Calculated properties

Task: estimate the HSE03 result for CdCl2-type cadmium dibromide.
Answer: calculated band gap 3.73 eV
When CdBr2 (R-3m) is measured, the band gap is 4.5 eV.

Task: estimate the EAM (force field) result for fcc metallic silver.
Answer: B_0 104 GPa
Experimentally, Ag (Fm-3m) has a bulk modulus of 105 GPa (adiabatic).

Task: estimate the r2SCAN+rVV10 result for monoclinic ordered In0.5Ga0.5AlO3 (Cm) (remark: doubtful: it includes the strain energy of another functional's geometry).
Answer: heat of formation -2.56 eV per atom

Q: What does LDA give for tetragonal cobaltous fluoride (P4_2/mnm)?
A: The maximum atom-resolved spin moment is 2.427 μ_B.
In experiments on it, the ordered moment is 2.57 μB (rutile, powder, for Co, neutron diffraction).

Q: What does vdW-DF-cx give for rhombohedral CuAlAsCl (R3m)?
A: The calculated band gap is 1.36 eV.

Q: What does HSE06 give for B1 rubidium bromide?
A: The calculated lowest direct bandgap is 5.327 eV.
When it is measured, the band gap is 7.2 eV.

Task: estimate the GGA-PBE result for orthorhombic ordered Hf0.5Ti0.5OS (Cmmm).
Answer: calculated band gap 0.00 eV

Task: estimate the r²SCAN result for Sr3CoRuO6 (C2/c).
Answer: magnetic moment 0.46 μB/atom

Q: What does GGA-PBE give for LuIn3 (Pm-3m) (remark: doubtful)?
A: The N(E) within ~0.2 eV of E_F is 0.413 states/eV per atom.

Q: What does LDA give for orthorhombic ordered Mg0.375Zn0.625O (Amm2) (remark: doubtful: it includes the strain energy of another functional's geometry)?
A: The energy per atom referenced to the C2 atomic arrangement is 2.408 meV atom⁻¹.

Task: estimate the GGA-PBE result for tetragonal Sr2PbSnO6 (P4/mmm).
Answer: average volume per atom 15.2 Å3/atom

Q: What does PBE+D3(BJ) give for In2PAs (P-4m2)?
A: The heat of formation is -0.17 eV per atom.